Simulation summary

Compound & Space group & Method & Isotropic shear modulus [GPa] & Isotropic Young's modulus [GPa] & Isotropic Poisson's ratio & Elastic constant C11 [GPa] & Elastic constant C12 [GPa] & Elastic constant C13 [GPa] & lab value \\
\hline
PbF$_2$ & Fm$\bar{3}$m & revPBE+D3 & 21.9 & 59.1 & 0.347 & 99.0 & 47.0 & 47.0 & shear modulus 22.7 GPa (β), Young's modulus 60.6 GPa (β), Poisson's ratio 0.334 (fluorite, 298 K, Hill average of single-crystal elastic constants, resonance), C11 96.1 GPa (at room temperature), C12 47.2 GPa (fluorite, single crystal) \\
Si & - & HSEsol & 68.2 & 167 & 0.225 & 171 & 66.0 & 66.0 & shear modulus 66.2 GPa, Young's modulus 160 GPa (roughly), Poisson's ratio 0.22 (298 K), C11 165.7 GPa (cubic, single crystal), C12 65 GPa (cubic, single crystal), C13 67.4 GPa (single crystal, sample axes, axes 1 and 2 not cube axes, laser ultrasonics group velocity) \\
cubic Ru$_{4}$PrP$_{12}$ & Im-3, No. 204 & PBE & 100 & 250 & 0.245 & 294 & 98.7 & 98.7 & - \\
rocksalt PbSe & Fm$\bar{3}$m & LDA & 30.5 & 77.9 & 0.276 & 151 & 11.3 & 11.3 & shear modulus 26.2 GPa (isotropic average of measured elastic constants), Young's modulus 64.8 GPa, Poisson's ratio 0.29 (300 K, ultrasonic pulse-echo), C11 123.7 GPa (rock salt, 298 K), C12 19 GPa (300 K) \\
Zr2SnC MAX phase & P63/mmc & r2SCAN & 86.7 & 215 & 0.238 & 241 & 68.9 & 91.6 & Young's modulus 178 GPa (211 MAX phase) \\
LiGaO2 & Pna21 & r2SCANh & 51.9 & 132 & 0.273 & 186 & 74.2 & 57.6 & - \\
BIBO (BiB$_3$O$_6$) & - & r2SCAN+D4 & 35.5 & 87.2 & 0.229 & 233 & 66.8 & 68.5 & - \\
Be$_2$C & Fm$\bar{3}$m & r2SCAN+rVV10 & 244 & 526 & 0.0779 & 607 & 8.3 & 8.3 & Young's modulus 314 GPa (cubic), Poisson's ratio 0.1 (ceramic, 298 K, hot pressed, 92% dense, 90-96% pure) \\
AlB2-type HfB$_2$ & P6/mmm & r2SCAN+D4 & 258 & 582 & 0.128 & 631 & 64.5 & 125 & shear modulus 223 GPa (ceramic), Young's modulus 500 GPa (polycrystal), Poisson's ratio 0.12 (298 K) \\
cubic Sc$_2$O$_3$ & - & RPBE & 76.6 & 197 & 0.288 & 252 & 106 & 106 & shear modulus 90 GPa (cubic, 293 K), Young's modulus 241.24 GPa (ceramic, transparent, low porosity), Poisson's ratio 0.288 (polycrystal, 99.8% dense, ultrasonic pulse-echo) \\
KTaO3 & Pm-3m & HSE06+D3 & 142 & 352 & 0.236 & 497 & 84.4 & 84.4 & shear modulus 124 GPa, Young's modulus 316 GPa, Poisson's ratio 0.27, C11 434.4 GPa (cubic perovskite, single crystal, Brillouin scattering), C12 102.7 GPa (cubic perovskite, single crystal, Brillouin scattering) \\
monazite-type CePO$_4$ & - & revPBE & 41.7 & 108 & 0.300 & 208 & 67.5 & 67.6 & shear modulus 58 GPa (polycrystal), Young's modulus 150 GPa (polycrystal) \\